{"compound": "CuAu-ordered CuInS2", "space_group": "P-4m2", "system": "at 2 GPa", "method": "PET-MAD-S 1.6 (machine-learned potential)", "arithmetic mean of the Voigt and Reuss shear moduli [GPa]": 22.34, "E_Hill [GPa]": 61.34, "stiffness matrix element C11 [GPa]": 126.5, "stiffness matrix element C12 [GPa]": 47.75, "stiffness matrix element C13 [GPa]": 70.92, "stiffness matrix element C33 [GPa]": 94.12}
{"compound": "rhombohedral CoRuSi₄", "space_group": "R-3m, No. 166", "method": "PET-OMat-S (machine-learned potential)", "arithmetic mean of the Voigt and Reuss shear moduli [GPa]": 44.65, "E_Hill [GPa]": 122.5, "stiffness matrix element C11 [GPa]": 202.6, "stiffness matrix element C12 [GPa]": 118.3, "stiffness matrix element C13 [GPa]": 143.8, "stiffness matrix element C33 [GPa]": 221.4}
{"compound": "orthorhombic LN (LiNbO₃)", "space_group": "Cmcm, No. 63", "method": "PET-OMAD-S (machine-learned potential)", "arithmetic mean of the Voigt and Reuss shear moduli [GPa]": 25.69, "E_Hill [GPa]": 68.99, "energy relative to the R3c phase [meV/atom]": 145.4, "Voigt-Reuss-Hill Poisson ratio ν_VRH": 0.343, "longitudinal wave velocity of the polycrystalline aggregate [km s⁻¹]": 5.495, "shear sound speed (polycrystalline) [km s⁻¹]": 2.687, "lab value": "LiNbO3 (R3c): Young's modulus 170 GPa, longitudinal speed of sound 6570 m/s, transverse speed of sound 3600 m/s (single crystal, quasi-shear wave, about 5 deg from Z axis in Y-Z plane); LiNbO3 (trigonal, R3c): shear modulus 66.2 GPa (single crystal, 293 K, Hill average of single-crystal constants, adiabatic, resonance), Poisson's ratio 0.258 (single crystal, 293 K, Hill average of single-crystal constants, adiabatic, resonance)"}
{"compound": "diamond cubic silicon", "method": "DFT (LDA)", "arithmetic mean of the Voigt and Reuss shear moduli [GPa]": 65.85, "E_Hill [GPa]": 161.0, "energy relative to the R-3 phase [meV/atom]": -134.8, "lab value": "shear modulus 65 GPa, Young's modulus 165 GPa"}
{"compound": "trigonal Al₃P₂Sb", "space_group": "P3m1, No. 156", "method": "PET-OMAD-S (machine-learned potential)", "arithmetic mean of the Voigt and Reuss shear moduli [GPa]": 33.88, "E_Hill [GPa]": 87.41, "stiffness matrix element C11 [GPa]": 115.3, "stiffness matrix element C12 [GPa]": 49.74, "stiffness matrix element C13 [GPa]": 38.68, "stiffness matrix element C33 [GPa]": 140.6}
{"compound": "wurtzite indium(III) nitride", "space_group": "P6₃mc, No. 186", "method": "MACE-MPA-0 (machine-learned potential)", "arithmetic mean of the Voigt and Reuss shear moduli [GPa]": 52.08, "E_Hill [GPa]": 135.4, "stiffness matrix element C11 [GPa]": 189.4, "stiffness matrix element C12 [GPa]": 87.87, "stiffness matrix element C13 [GPa]": 69.49, "stiffness matrix element C33 [GPa]": 183.2, "lab value": "C12 104 GPa (298 K); InN (P63mc): C11 225 GPa (film, grazing-incidence inelastic x-ray scattering), C13 108 GPa (film, grazing-incidence inelastic x-ray scattering), C33 265 GPa (film, grazing-incidence inelastic x-ray scattering)"}
{"compound": "orthorhombic TiLi₄S₃O", "space_group": "Cmc2₁, No. 36", "method": "SevenNet-l3i5 (machine-learned potential)", "arithmetic mean of the Voigt and Reuss shear moduli [GPa]": 15.85, "E_Hill [GPa]": 41.75, "Voigt-Reuss-Hill Poisson ratio ν_VRH": 0.317, "longitudinal wave velocity of the polycrystalline aggregate [km s⁻¹]": 5.378, "shear sound speed (polycrystalline) [km s⁻¹]": 2.783, "Debye temperature from elastic constants [K]": 361.2}
{"compound": "cubic Ge₇C", "space_group": "P-43m, No. 215", "method": "SevenNet-l3i5 (machine-learned potential)", "arithmetic mean of the Voigt and Reuss shear moduli [GPa]": 19.66, "E_Hill [GPa]": 53.32, "stiffness matrix element C11 [GPa]": 81.95, "stiffness matrix element C12 [GPa]": 51.76, "stiffness matrix element C44 [GPa]": 23.46}
{"compound": "tetragonal zirconium germanate (ZrGeO₄)", "space_group": "P4/nbm, No. 125", "method": "PBE+U+D3(BJ)-ATM", "arithmetic mean of the Voigt and Reuss shear moduli [GPa]": 74.20, "E_Hill [GPa]": 200.3, "Voigt-Reuss-Hill Poisson ratio ν_VRH": 0.350, "longitudinal wave velocity of the polycrystalline aggregate [km s⁻¹]": 7.293, "shear sound speed (polycrystalline) [km s⁻¹]": 3.506}
{"compound": "cubic BTO (BaTiO₃)", "space_group": "Pm-3m, No. 221", "system": "lattice fixed to that of BaSnO₃", "method": "DFT (LDA)", "arithmetic mean of the Voigt and Reuss shear moduli [GPa]": 87.71, "E_Hill [GPa]": 209.1, "stiffness matrix element C11 [GPa]": 200.9, "stiffness matrix element C12 [GPa]": 69.16, "stiffness matrix element C44 [GPa]": 106.2, "lab value": "unstrained BaTiO3 (cubic, Pm-3m): Young's modulus 120 GPa (ceramic, above Tc), C11 214 GPa, C12 140 GPa, C44 108 GPa (single crystal, paraelectric phase); unstrained BaTiO3 (tetragonal, P4mm): shear modulus 67 GPa (polycrystal, 293 K, isotropic average from single-crystal data)"}
{"compound": "Fe2PtPdNi4", "space_group": "Amm2", "method": "PET-OMat-S (machine-learned potential)", "arithmetic mean of the Voigt and Reuss shear moduli [GPa]": 82.33, "E_Hill [GPa]": 212.0, "Voigt-Reuss-Hill Poisson ratio ν_VRH": 0.287, "longitudinal wave velocity of the polycrystalline aggregate [km s⁻¹]": 5.039, "shear sound speed (polycrystalline) [km s⁻¹]": 2.753, "Debye temperature from elastic constants [K]": 395.1}
{"compound": "FeSi-type ruthenium monosilicide", "space_group": "P2₁3, No. 198", "method": "DFT (r2SCAN)", "arithmetic mean of the Voigt and Reuss shear moduli [GPa]": 112.4, "E_Hill [GPa]": 288.5, "stiffness matrix element C11 [GPa]": 321.2, "stiffness matrix element C12 [GPa]": 172.3, "stiffness matrix element C44 [GPa]": 148.2}
{"compound": "RuTaNbO6", "space_group": "C2/m", "method": "SevenNet-0 (machine-learned potential)", "arithmetic mean of the Voigt and Reuss shear moduli [GPa]": 61.38, "E_Hill [GPa]": 168.5, "Voigt-Reuss-Hill Poisson ratio ν_VRH": 0.373, "longitudinal wave velocity of the polycrystalline aggregate [km s⁻¹]": 6.401, "shear sound speed (polycrystalline) [km s⁻¹]": 2.884, "Debye temperature from elastic constants [K]": 425.7}
{"compound": "orthorhombic AgNi₄Co₂Fe", "space_group": "Pmm2, No. 25", "method": "MACE-MPA-0 (machine-learned potential)", "arithmetic mean of the Voigt and Reuss shear moduli [GPa]": 81.15, "E_Hill [GPa]": 211.3, "Voigt-Reuss-Hill Poisson ratio ν_VRH": 0.302, "longitudinal wave velocity of the polycrystalline aggregate [km s⁻¹]": 5.652, "shear sound speed (polycrystalline) [km s⁻¹]": 3.010, "Debye temperature from elastic constants [K]": 437.7}
{"compound": "trigonal AlGa₂AsSb₂", "space_group": "P3m1, No. 156", "method": "DFT-PBEsol", "arithmetic mean of the Voigt and Reuss shear moduli [GPa]": 33.53, "E_Hill [GPa]": 84.22, "stiffness matrix element C11 [GPa]": 108.4, "stiffness matrix element C12 [GPa]": 35.50, "stiffness matrix element C13 [GPa]": 28.74}
{"compound": "cubic zirconium dioxide (ZrO₂)", "space_group": "Fm-3m, No. 225", "system": "lattice fixed to that of CeO₂", "method": "SevenNet-l3i5 (machine-learned potential)", "arithmetic mean of the Voigt and Reuss shear moduli [GPa]": 53.97, "E_Hill [GPa]": 140.5, "stiffness matrix element C11 [GPa]": 406.4, "stiffness matrix element C12 [GPa]": -25.98, "stiffness matrix element C44 [GPa]": 9.68, "Voigt-Reuss-Hill Poisson ratio ν_VRH": 0.302, "lab value": "unstrained ZrO2 (cubic, Fm-3m): Young's modulus 210 GPa, C11 410 GPa (single crystal), C12 110 GPa (single crystal), C44 60 GPa (single crystal), Poisson's ratio 0.31 (298 K); unstrained ZrO2 (phase not stated): shear modulus 95 GPa (ceramic, 298 K, dense, CaO-stabilised)"}
{"compound": "hexagonal Mo₂TiWS₈", "space_group": "P-6m2, No. 187", "method": "GFN1-xTB (tight binding)", "remark": "doubtful: it relaxed to a cell whose proportions differ from the given one's by over 8%", "arithmetic mean of the Voigt and Reuss shear moduli [GPa]": 22.21, "E_Hill [GPa]": 58.93, "stiffness matrix element C11 [GPa]": 157.9, "stiffness matrix element C12 [GPa]": 44.98, "stiffness matrix element C13 [GPa]": 14.27}
{"compound": "orthorhombic CoMgO₂", "space_group": "Pmn2₁, No. 31", "method": "MACE-MPA-0 (machine-learned potential)", "remark": "not the ground state", "arithmetic mean of the Voigt and Reuss shear moduli [GPa]": 47.34, "E_Hill [GPa]": 126.5}
{"compound": "trigonal Zn₂Mg₂S₃Se", "space_group": "P3m1, No. 156", "method": "DFT-PBEsol", "arithmetic mean of the Voigt and Reuss shear moduli [GPa]": 22.13, "E_Hill [GPa]": 59.46, "stiffness matrix element C11 [GPa]": 94.38, "stiffness matrix element C12 [GPa]": 49.49, "stiffness matrix element C13 [GPa]": 42.54}
{"compound": "orthorhombic PbInI₃", "space_group": "Cmcm, No. 63", "method": "PET-MAD-S 1.6 (machine-learned potential)", "arithmetic mean of the Voigt and Reuss shear moduli [GPa]": 5.14, "E_Hill [GPa]": 14.06, "Voigt-Reuss-Hill Poisson ratio ν_VRH": 0.367, "longitudinal wave velocity of the polycrystalline aggregate [km s⁻¹]": 2.088, "shear sound speed (polycrystalline) [km s⁻¹]": 0.958, "Debye temperature from elastic constants [K]": 92.73}
{"compound": "tetragonal InCuNa₂P₂", "space_group": "P-4m2, No. 115", "method": "PET-OMAD-S (machine-learned potential)", "arithmetic mean of the Voigt and Reuss shear moduli [GPa]": 21.63, "E_Hill [GPa]": 55.79, "stiffness matrix element C11 [GPa]": 89.05, "stiffness matrix element C12 [GPa]": 32.86, "stiffness matrix element C13 [GPa]": 22.17, "stiffness matrix element C33 [GPa]": 70.80}
{"compound": "cubic CsPbBr3", "space_group": "Pm-3m", "method": "PET-OMat-S (machine-learned potential)", "arithmetic mean of the Voigt and Reuss shear moduli [GPa]": 7.95, "E_Hill [GPa]": 20.84, "stiffness matrix element C11 [GPa]": 42.35, "stiffness matrix element C12 [GPa]": 6.41, "stiffness matrix element C44 [GPa]": 4.27, "Voigt-Reuss-Hill Poisson ratio ν_VRH": 0.311, "lab value": "C44 2.45 GPa (at 420 K, by inelastic neutron scattering, on a single crystal); CsPbBr3 (Pnma): Young's modulus 15.8 GPa"}
{"compound": "trigonal ordered In₀.₅Al₀.₅N", "space_group": "P3m1, No. 156", "method": "DFT (r2SCAN)", "arithmetic mean of the Voigt and Reuss shear moduli [GPa]": 81.89, "E_Hill [GPa]": 211.5, "stiffness matrix element C11 [GPa]": 278.2, "stiffness matrix element C12 [GPa]": 111.5, "stiffness matrix element C13 [GPa]": 98.24}
{"compound": "monoclinic ordered Mg₀.₅Zn₀.₅O", "space_group": "Cm, No. 8", "method": "rigid-ion Morse (force field)", "arithmetic mean of the Voigt and Reuss shear moduli [GPa]": 34.08, "E_Hill [GPa]": 94.22, "Voigt-Reuss-Hill Poisson ratio ν_VRH": 0.382, "longitudinal wave velocity of the polycrystalline aggregate [km s⁻¹]": 6.477, "shear sound speed (polycrystalline) [km s⁻¹]": 2.827, "Debye temperature from elastic constants [K]": 416.9}
{"compound": "monoclinic Ag₃In₂Ge₂", "space_group": "C2/m, No. 12", "method": "PET-OMat-S (machine-learned potential)", "remark": "doubtful", "arithmetic mean of the Voigt and Reuss shear moduli [GPa]": 14.81, "E_Hill [GPa]": 40.64, "Voigt-Reuss-Hill Poisson ratio ν_VRH": 0.372, "longitudinal wave velocity of the polycrystalline aggregate [km s⁻¹]": 2.996, "shear sound speed (polycrystalline) [km s⁻¹]": 1.351, "Debye temperature from elastic constants [K]": 166.0}
{"compound": "hexagonal AlBaBO₃F₂", "space_group": "P-62c, No. 190", "method": "SevenNet-0 (machine-learned potential)", "arithmetic mean of the Voigt and Reuss shear moduli [GPa]": 34.44, "E_Hill [GPa]": 88.21, "stiffness matrix element C11 [GPa]": 139.2, "stiffness matrix element C12 [GPa]": 68.82, "stiffness matrix element C13 [GPa]": 33.35, "stiffness matrix element C33 [GPa]": 85.88}
{"compound": "orthorhombic ordered Mg₀.₅Zn₀.₅F₂", "space_group": "Cmmm, No. 65", "method": "PET-MAD-S 1.6 (machine-learned potential)", "arithmetic mean of the Voigt and Reuss shear moduli [GPa]": 50.34, "E_Hill [GPa]": 130.3}
{"compound": "InNi2Sb", "space_group": "P-6m2", "method": "SevenNet-0 (machine-learned potential)", "arithmetic mean of the Voigt and Reuss shear moduli [GPa]": 27.50, "E_Hill [GPa]": 76.22, "stiffness matrix element C11 [GPa]": 138.4, "stiffness matrix element C12 [GPa]": 102.8, "stiffness matrix element C13 [GPa]": 87.95, "stiffness matrix element C33 [GPa]": 167.5}
{"compound": "Co5Pt2Cu", "space_group": "P3m1", "method": "EAM (force field)", "arithmetic mean of the Voigt and Reuss shear moduli [GPa]": 51.60, "E_Hill [GPa]": 141.8, "stiffness matrix element C11 [GPa]": 255.8, "stiffness matrix element C12 [GPa]": 171.1, "stiffness matrix element C13 [GPa]": 136.7, "stiffness matrix element C33 [GPa]": 286.3}
{"compound": "monoclinic Al₃Ga₄As₇", "space_group": "Cm, No. 8", "system": "Cm ordering, 48% unlike pairs", "method": "GFN1-xTB (tight binding)", "arithmetic mean of the Voigt and Reuss shear moduli [GPa]": 29.05, "E_Hill [GPa]": 75.16, "Voigt-Reuss-Hill Poisson ratio ν_VRH": 0.294, "HV (empirical estimate) [GPa]": 4.386, "longitudinal wave velocity of the polycrystalline aggregate [km s⁻¹]": 4.668, "shear sound speed (polycrystalline) [km s⁻¹]": 2.523}
{"compound": "monoclinic CrTa₅C₆", "space_group": "C2/m, No. 12", "method": "PET-OMat-S (machine-learned potential)", "arithmetic mean of the Voigt and Reuss shear moduli [GPa]": 160.3, "E_Hill [GPa]": 409.3, "Voigt-Reuss-Hill Poisson ratio ν_VRH": 0.277, "longitudinal wave velocity of the polycrystalline aggregate [km s⁻¹]": 6.318, "shear sound speed (polycrystalline) [km s⁻¹]": 3.510, "Debye temperature from elastic constants [K]": 524.2}
{"compound": "L10 AuAg", "space_group": "P4/mmm", "method": "vdW-DF-C09", "arithmetic mean of the Voigt and Reuss shear moduli [GPa]": 35.13, "E_Hill [GPa]": 97.34, "direction-averaged Drude plasma frequency [eV]": 8.684, "free-carrier plasma energy in the ab plane [eV]": 8.793, "Drude plasma energy ħω_p along the c axis [eV]": 8.461, "direction-averaged ρλ [10⁻¹⁶ Ω m²]": 9.077, "lab value": "Au0.5Ag0.5 (alloy, Fm-3m): plasma energy 9.02 eV (film, Drude term of a Drude plus two-critical-point model)"}